{"compound": "Hg3S2Te", "space_group": "C2, No. 5", "system": "+1.2% isotropic strain within the (100) plane", "method": "PBE+D3", "theoretical Eg (direct) [eV]": 0.498}
{"compound": "wurtzite ZnTe", "space_group": "P63mc", "system": "+1% biaxial strain in the (0001) plane", "method": "PBE+D3(BJ)", "theoretical Eg (direct) [eV]": 1.292, "expt.": "ZnTe (P63mc): band gap 2.3 eV (nanostructure, micro-photoluminescence of single nanowires at room temperature)"}
{"compound": "TiSiO4", "space_group": "Cmmm, No. 65", "method": "GW (G0W0 from PBE)", "theoretical Eg (direct) [eV]": 2.707}
{"compound": "MoSe2", "system": "two-dimensional structure", "method": "rSCAN", "theoretical Eg (direct) [eV]": 1.506}
{"compound": "B2AsSb", "space_group": "P-4m2, No. 115", "system": "-1% isotropic strain within the (001) plane", "method": "GW (G0W0 from PBE)", "theoretical Eg (direct) [eV]": 1.421}
{"compound": "CaAl2Si2-type BaMg2As2", "space_group": "P-3m1", "method": "DFT (PBE)", "theoretical Eg (direct) [eV]": 1.326}
{"compound": "MoSeS", "space_group": "P-3m1, No. 164", "method": "PBE0@PBE", "theoretical Eg (direct) [eV]": 1.914}
{"compound": "cubic SrTiO3", "system": "+1.6% strain along the [111] axis, no transverse cell relaxation", "method": "PBE+U", "theoretical Eg (direct) [eV]": 2.450, "expt.": "unstrained SrTiO3 (cubic perovskite, Pm-3m): smallest direct gap 3.75 eV"}
{"compound": "2H-SiC", "space_group": "P63mc", "method": "HSE06@PBE", "theoretical Eg (direct) [eV]": 5.080, "expt.": "SiC (cubic, F-43m): smallest direct gap 6.0 eV (300 K)"}
{"compound": "PbZnSe2", "space_group": "R3m, No. 160", "system": "at 3 GPa", "method": "DFT (PBE)", "theoretical Eg (direct) [eV]": 1.480}
{"compound": "SiSnO4", "space_group": "P-4m2", "method": "PW91", "theoretical Eg (direct) [eV]": 1.798}
{"compound": "InGaAl2P4", "space_group": "P3m1, No. 156", "system": "+3% isotropic strain within the (0001) plane", "method": "GW (G0W0 from PBE)", "theoretical Eg (direct) [eV]": 1.534}
{"compound": "InGaS2", "space_group": "P-6m2, No. 187", "system": "-1.5% strain applied along the [1-100] axis", "method": "PBE+D3(BJ)", "theoretical Eg (direct) [eV]": 1.131}
{"compound": "Ge2Si", "space_group": "Imm2", "method": "GW (G0W0 from PBEsol)", "theoretical Eg (direct) [eV]": 1.487}
{"compound": "TiS2", "space_group": "P63mc, No. 186", "system": "at the lattice parameters of SnS2", "method": "optB88-vdW", "theoretical Eg (direct) [eV]": 0.151}
{"compound": "Zn2STe", "space_group": "R3m, No. 160", "system": "+2.25% strain applied along the [0001] axis", "method": "r2SCAN meta-GGA", "theoretical Eg (direct) [eV]": 0.708}
{"compound": "CdZnSe2", "space_group": "P3m1", "method": "PBEsol+U", "theoretical Eg (direct) [eV]": 0.692, "expt.": "CdZnSe2 (alloy, F-43m): band gap 2.1 eV (experimental value quoted from Adachi's 2009 compilation)"}
{"compound": "Al4PAs3", "space_group": "Amm2, No. 38", "method": "HSE06 hybrid DFT", "theoretical Eg (direct) [eV]": 2.205}
{"compound": "Ga3AlO6", "space_group": "Cm", "method": "PBE0@PBE", "theoretical Eg (direct) [eV]": 5.253, "expt.": "Al0.5Ga1.5O3 (alloy, monoclinic beta, C2/m): band gap 5.15 eV (film, XPS energy loss onset)"}
{"compound": "GeBiSb3Te7", "space_group": "P3m1, No. 156", "method": "GW (G0W0 from PBEsol)", "remark": "doubtful: the step to a band edge, which was taken from another method's bands, may not hold here", "theoretical Eg (direct) [eV]": 0.313}
{"compound": "CoNbS4", "system": "two-dimensional structure", "method": "HSE06 hybrid DFT", "theoretical Eg (direct) [eV]": 1.198}
{"compound": "BP", "space_group": "P-6m2, No. 187", "system": "-2% isotropic strain within the (0001) plane", "method": "HSE06@PBE", "theoretical Eg (direct) [eV]": 1.147, "expt.": "BP (F-43m): smallest direct gap 4.25 eV (film, photo- and electroreflectance)"}
{"compound": "GaAl2N3", "space_group": "Cm, No. 8", "system": "44% unlike-species pairs, Cm ordering", "method": "HSE06@PBE", "theoretical Eg (direct) [eV]": 4.660, "expt.": "GaAl2N3 (alloy, P63mc): band gap 4.87 eV (film, optical transmittance and reflectance)"}
{"compound": "Na6LiAuS4", "space_group": "C2/m, No. 12", "method": "PBE0", "theoretical Eg (direct) [eV]": 4.651}